Simulation summary

When tetragonal InGeTe2 in P4/mmm is calculated with PBEsol, the heat of formation is -0.2 eV atom⁻¹.
In the lab, TiO2 (phase not stated) shows a formation enthalpy of -944.7 kJ/mol (298 K). We ran MACE-MPA-0 (machine-learned potential) on fluorite TiO2 in Fm-3m and found that its heat of formation is -2.9 eV atom⁻¹.
When monoclinic TiNb4N5 in C2/m (at a pressure of 3 GPa) is calculated with r²SCAN, the N(E) within ~0.2 eV of EF is 0.406 states/eV per atom.
When NpSi2 in C2/c (+4.5% biaxial strain in the (001) plane, other dimensions held) is calculated with r²SCAN, the net spin moment is 0.0 μB per atom.
When Nb2O5 (α) is measured, the electron mass is 4 m_e (oxygen-deficient, n-type, Seebeck effect). When N-niobium pentoxide (+3% equibiaxial strain in (100)) is calculated with HISS, the electron effective mass m* is 0.68 m_0.
When MgGeO3 (C2/c) at ambient pressure is measured, the volume is 10.88 Å³/atom (293 K, diffraction). When CaIrO3-type magnesium metagermanate (at a pressure of 8 GPa) is calculated with r²SCAN, the atomic volume is 9 Å³ per atom.
We ran HSE12s on orthorhombic ordered Sr0.5Ca1.5IrAgN in Fmmm and found that its N(E) within ~0.2 eV of EF is 0.384 states/eV per atom, its modulus of rigidity (Hill average) is 43.89 GPa, its VRH-averaged elastic modulus E is 111.4 GPa, its ν_VRH is 0.269, its longitudinal wave velocity of the polycrystalline aggregate is 4.503 km s⁻¹ and its S-wave velocity of the polycrystalline material is 2.530 km s⁻¹.
We ran PBEsol on tetragonal PrAgAl3 in I4mm (+1.5% equibiaxial strain in (100)) and found that its ρ is 5.375 g/cm^3, its avg. NN distance rNN is 2.673 Å and its minimum first-shell coordination distance d_min of Pr is 3.178 Å.